Calculated properties

crystal & space group & system & theory & remark & result & observed \\
\hline
Tl2SBr6 & Fm-3m & - & r2SCAN+rVV10 & - & crystallographic density D$_{x}$ 5.84 g/cm3; formation energy with respect to competing phases 68 meV/atom; cohesive energy 2.30 eV atom⁻¹ & - \\
Li2CoO3 & C2/m & double counting: following, kelvin: 600 & PBEsol+DMFT at 600 K & - & magnetic-ion PDOS normalized to the total DOS at the poorer DMFT gap edge (0 when the gap is absent or determined by a wide band) 0.0 % & - \\
LiMnPO4 & Pc & - & r2SCAN+U & - & volume per atom 12.6 Å³ per atom & LiMnPO4 (Pnma): volume 10.81 Å³/atom (diffraction) \\
C$_{2}$MgO$_{4}$ & P2$_{1}$/c & - & hybrid DFT (HSE06) & - & calculated VBM–CBM gap 5.23 eV & - \\
lithium aluminum titanium oxide LiAlTiO$_{4}$ & Pmc2$_{1}$ & - & r2SCAN+rVV10 & - & crystallographic density D$_{x}$ 3.69 g/cm3; cohesive energy 6.24 eV atom⁻¹ & - \\
barium indium phosphide Ba$_{3}$In$_{2}$P$_{4}$ & C2/c & - & DFT (PBE) & - & crystallographic density D$_{x}$ 4.61 g/cm3; formation energy with respect to competing phases -17 meV/atom; cohesive energy 3.53 eV atom⁻¹ & - \\
Eu-Pd-Au compound Eu$_{2}$Pd$_{5}$Au & P4/mmm & - & DFT (r2SCAN) & the magnetic order is undecided & magnetic moment 0.00 μB per atom & - \\
zinc blende CoO & F-43m & - & PBE+U & - & volume per atom 12.2 Å³ per atom & CoO (Fm-3m): volume 9.71 Å³/atom (diffraction) \\
NiHPO$_{4}$·4H$_{2}$O & P1 & - & DFT (PBEsol) & - & calculated VBM–CBM gap 1.17 eV & - \\
α-B2O3 & P3121 & - & TASK & - & calculated TASK lowest direct band gap minus fundamental band gap 0.22 eV & - \\
Cs$_{2}$O$_{6}$Se$_{2}$Zn & R-3m & - & r2SCAN+rVV10 & - & magnetic moment 0.00 μB per atom & - \\
lithium yttrium scandium silicide Li$_{4}$YScSi$_{3}$ & Pm & - & DFT (PBE) & - & enthalpy of formation -0.42 eV atom⁻¹ & - \\